{"formula": "UWB4", "sg": "Pbam", "xc": "r2SCAN", "N_6d(EF) of U in states/(eV·U atom)": 0.17, "N_5f(EF) of U in states/(eV·U atom)": 1.34, "N_5d(EF) of W in states/(eV·W atom)": 0.54, "N_2p(EF) of B in states/(eV·B atom)": 0.051}
{"formula": "BaCu2MnCl8", "sg": "C2/m", "xc": "HSE06", "calculated direct band gap [eV]": 1.61}
{"formula": "Ag8GeS6", "sg": "Pmn2_1", "xc": "r2SCAN shifted to the HSE06 gap", "refractive index na at 589 nm": 2.96, "refractive index nb at 589 nm": 2.88, "n (E ∥ c, λ = 589 nm)": 2.90}
{"formula": "Hf3Ta3N", "sg": "Fd-3m", "xc": "r2SCAN", "V/N [Å3/atom]": 17.5}
{"formula": "ordered Hf0.75Ti0.25Zn", "sg": "P4/mmm", "xc": "r2SCAN", "per-atom electron population of the occupied Hf(5d) states": 3.6, "centroid of the occupied Hf 5d PDOS (EF = 0) [eV]": -1.98, "per-atom electron population of the occupied Ti(3d) states": 3.2, "centroid of the occupied Ti 3d PDOS (EF = 0) [eV]": -1.43, "per-atom electron population of the occupied Zn(3d) states": 9.9, "centroid of the occupied Zn 3d PDOS (EF = 0) [eV]": -7.42}
{"formula": "Zr4GaP", "sg": "P4/mcc", "xc": "r2SCAN", "modulus of rigidity [GPa]": 82.9, "Young's modulus (Y) [GPa]": 204, "Poisson coefficient": 0.23, "mass density [g/cm3]": 6.66, "bulk modulus [GPa]": 126, "universal anisotropic index": 0.28}
{"formula": "RbMnO4", "sg": "Pnma", "xc": "r2SCAN", "mean net atomic charge of Rb from Bader analysis [e]": 0.92, "mean net atomic charge of Mn from Bader analysis [e]": 2.07, "mean net atomic charge of O from Bader analysis [e]": -0.75}
{"formula": "Ag2BiScSe4", "sg": "P2/m", "xc": "r2SCAN", "V/N [Å3/atom]": 23.5}
{"formula": "La2Cu4InGa3", "sg": "P-4m2", "xc": "r2SCAN", "K0 [GPa]": 90}
{"formula": "Fr2KYI6", "sg": "Fm-3m", "xc": "r2SCAN+rVV10", "average Bader volume of Fr [Å3]": 51.9, "average Bader volume of K [Å3]": 19.9, "average Bader volume of Y [Å3]": 15.5, "average Bader volume of I [Å3]": 57.5}
{"formula": "CaPtAu2", "sg": "P4/mmm", "xc": "r2SCAN", "L*": 81, "CIELAB a*": 6, "yellowness (b*)": 5, "chroma in the CIE L*a*b* colour space": 8}
{"formula": "cubic perovskite CsCdBr3", "sg": "Pm-3m", "xc": "r2SCAN + SOC", "spin-orbit-induced spin splitting in the valence band [meV]": 0.00, "spin-splitting coefficient αVB [eV Å]": 0.00, "conduction-band spin splitting Δc [meV]": 0.00, "CB spin-splitting coefficient α [eV Å]": 0.00}
{"formula": "Rb2NpTa3O12", "sg": "R-3m", "xc": "r2SCAN", "energy separation ΔE to the next valence band [eV]": 0.00}
{"formula": "BaMn(SeO4)2", "sg": "R-3", "xc": "HSE06", "calculated band gap [eV]": 3.98}
{"formula": "RuCuAl2", "sg": "P4/mmm", "xc": "r2SCAN", "principal component of the electric field gradient at the ruthenium site [×10²¹ V/m²]": 3.73, "quadrupole asymmetry parameter for ruthenium": 0.00, "Ru quadrupolar coupling constant CQ (absolute value) [MHz]": 41.5, "highest zero-field quadrupole resonance frequency of the Ru nuclei [MHz]": 12.4, "principal component of the electric field gradient at the copper site [×10²¹ V/m²]": -4.87, "quadrupole asymmetry parameter for copper": 0.00}
{"formula": "Hf4SiN2", "sg": "Cmcm", "xc": "r2SCAN", "real permittivity ε′ at 633 nm": 0.65, "imaginary dielectric function ε2(633 nm)": 19}
{"formula": "Ag2HfTeO6", "sg": "Fm-3m", "xc": "r2SCAN", "E_form [eV atom⁻¹]": -1.58}
{"formula": "CuCNH2S2", "sg": "P2_12_12_1", "xc": "r2SCAN", "E_form [eV atom⁻¹]": -0.14}
{"formula": "Ca3NiSi2", "sg": "Pnma", "xc": "r2SCAN", "principal component of the electric field gradient at the nickel site [×10²¹ V/m²]": -2.75, "quadrupole asymmetry parameter for nickel": 0.89, "Ni quadrupolar coupling constant CQ (absolute value) [MHz]": 10.8, "highest zero-field quadrupole resonance frequency of the Ni nuclei [MHz]": 6.07}
{"formula": "δ-ZnAu2(CN)4", "measured": "volume 18.57 Å³/atom (293 K, diffraction)", "xc": "r2SCAN", "V/N [Å3/atom]": 18.8}
{"formula": "ZrTiAg", "sg": "I4mm", "xc": "r2SCAN", "K0 [GPa]": 113}
{"formula": "HgSO4", "sg": "Pmn21", "xc": "r2SCAN + SOC", "spin-orbit-induced spin splitting in the valence band [meV]": 37, "conduction-band spin splitting Δc [meV]": 0.00}
{"formula": "AuSn3Te2", "sg": "I4/mmm", "xc": "r2SCAN+rVV10", "per-atom electron population of the occupied Au(5d) states": 9.6, "centroid of the occupied Au 5d PDOS (EF = 0) [eV]": -4.62, "per-atom electron population of the occupied Sn(5s) states": 1.8, "centroid of the occupied Sn 5s PDOS (EF = 0) [eV]": -6.62, "per-atom electron population of the occupied Sn(5p) states": 2.2, "centroid of the occupied Sn 5p PDOS (EF = 0) [eV]": -3.56}
{"formula": "Ca8CuSn2", "sg": "C2/m", "xc": "r2SCAN", "L*": 75, "CIELAB a*": 2, "yellowness (b*)": 1, "chroma in the CIE L*a*b* colour space": 2}
{"formula": "Sc3RhPd2Sn3", "sg": "P-62m", "case": "119Sn Mössbauer spectroscopy", "xc": "r2SCAN", "Sn Mössbauer shift δ (w.r.t. CaSnO3 or SnO2) [mm/s]": 1.61, "quadrupole splitting ΔEQ of Sn [mm/s]": -0.75, "principal component of the electric field gradient at the tin site [×10²¹ V/m²]": 8.83, "quadrupole asymmetry parameter for tin": 0.36}
{"formula": "Rb4MgCd3Cl12", "sg": "Im-3m", "xc": "r2SCAN+rVV10", "V/N [Å3/atom]": 27.0}
{"formula": "Ta5Mo4Mn", "sg": "P4/mmm", "xc": "r2SCAN", "calculated Eg^SOC [eV]": 0.00}
{"formula": "LiAgBi2S4", "sg": "P2/m", "xc": "r2SCAN shifted to the HSE06 gap + SOC", "refractive index (589 nm, 8° from c)": 4.30, "refractive index nb at 589 nm": 4.56, "n(589 nm) nearly ⊥ bc": 4.45}
{"formula": "CuAuO2", "sg": "P6_3/mmc", "xc": "r2SCAN", "magnetic moment at the Cu site [μ_B]": 0.90, "magnetic moment at the Au site [μ_B]": 0.04, "magnetic moment at the O site [μ_B]": 0.36}
{"formula": "Sc4Ni3Al16", "sg": "P4/mmm", "xc": "r2SCAN", "interband ε2 averaged over 800–2500 nm": 36}
{"formula": "GaBi2", "sg": "P6/mmm", "xc": "r2SCAN+rVV10", "DOS at EF [per eV per atom]": 0.47}
{"formula": "C5H12MnN2O9", "sg": "P-1", "xc": "r2SCAN+U+rVV10", "stiffness coefficient c24 [GPa]": -8.4, "stiffness coefficient c25 [GPa]": 0.2, "stiffness coefficient c26 [GPa]": 4.4, "stiffness coefficient c34 [GPa]": -24.5, "stiffness coefficient c35 [GPa]": 1.3, "stiffness coefficient c36 [GPa]": 0.6}